First-principles data

SnTl2Te3 (space group No. 62), (010) surface; r2SCAN+rVV10; surface energy σ: 0.31 J/m2
RhSb3 (space group Im-3); r2SCAN; volume per atom: 25.2 Å^3/atom [lab value: volume 24.59 Å³/atom (diffraction)]
CoV3 (space group No. 225), (110) surface, slab: large; r2SCAN; r2SCAN-calculated fluorine adsorption energy ΔE_F: -2.196 eV
Ti3SiN2 (space group No. 194), (10-12) surface; PBEsol; work function φ: 3.51 eV
P4O8 (space group No. 15); r2SCAN+rVV10; volume per atom: 13.2 Å^3/atom
Al6Rh5Fe (space group No. 71), (001) surface; RPBE; RPBE-calculated hydrogen adsorption energy ΔE_H*: -0.27 eV; RPBE-calculated sulfur adsorption energy ΔE_S*: -1.281 eV; RPBE adsorption energy of H relative to that of S: 1.01 eV
BeCu4Er (space group No. 187), (30-31) surface; r2SCAN; surface energy σ: 1.67 J/m2
Ru2MgO6 (space group No. 136), Al interstitial (Al_i); r2SCAN; lattice volume expansion due to a single aluminum interstitial: 4.4 Å^3; change in total magnetization of the cell upon insertion of one Al atom: 0.00 μ_B
Sn2AgTe3 (space group No. 71); r2SCAN+rVV10; volume per atom: 28.6 Å^3/atom
BiAs3 (space group R-3m); HSE06 with spin-orbit coupling; Eg(HSE06) − Eg(HSE06+SOC): 0.00 eV
Co2NbB4 (space group No. 71); r2SCAN; formation energy: -0.48 eV/atom
CoFe3B4 (space group No. 38); r2SCAN; maximum atomic magnetic moment μ_max: 2.18 μ_B; net magnetization: 1.12 T; unsigned degree of spin polarisation at EF: 25 %; E(lowest non-FM order) − E(FM): 21 meV per magnetic atom
Th2Ge (space group No. 140), (103) surface; r2SCAN+rVV10; surface energy σ: 1.63 J/m2
SnZn3Ba (space group No. 107), (110) surface; r2SCAN; surface energy σ: 0.61 J/m2
AuPd4B (space group No. 12), (111) surface; r2SCAN; work function φ: 5.08 eV
BaAg3Zn2 (space group Cmcm); r2SCAN+rVV10; bulk modulus B: 61 GPa
PrZnGe (space group P63/mmc), (10-14) surface; r2SCAN (remark: on (10−14), with the saddle 0.09 eV below the gas); r2SCAN NH3(g) dissociative chemisorption barrier: 0.00 eV
SnLa2Te (space group No. 15); r2SCAN; ρ: 6.14 g cm⁻³; energy above the convex hull of competing phases: 4 meV per atom; cohesive energy: 4.77 eV/atom; N(EF): 0.16 per eV per atom
SrIrO4 (space group C2/c), (111) surface; learned potential, on a structure that it relaxed and DFT didn't; E_ads(O) from an ML potential on its own relaxed geometry without DFT relaxation: 3.18 eV; E_ads(Cl) from an ML potential on its own relaxed geometry without DFT relaxation: 0.27 eV; E_ads(O) − E_ads(Cl) from an MLIP (MLIP-relaxed structure, no DFT relaxation): 2.91 eV
Cu3Er3Sb4 (space group No. 220); r2SCANh; volume per atom: 21.3 Å^3/atom
C2F6 (space group C2/m); r2SCAN+rVV10; magnitude of the lattice energy: 40.8 kJ mol⁻¹
NiZr3C (space group No. 63), (011) surface; the study of adsorption in HSE06+D4 (starting from r2SCAN's structures); ΔE_H* (HSE06+D4): -1.33 eV; ΔE_ads(OH) at the HSE06-D4 level: -2.59 eV; difference in adsorption energies (H minus OH) at the HSE06-D4 level: 1.26 eV
TiAgLiF6 (space group No. 163); HSE06; calculated energy band gap: 4.15 eV
Sc2La2O (space group No. 123), (001) surface; r2SCAN+rVV10; surface energy σ: 1.30 J/m2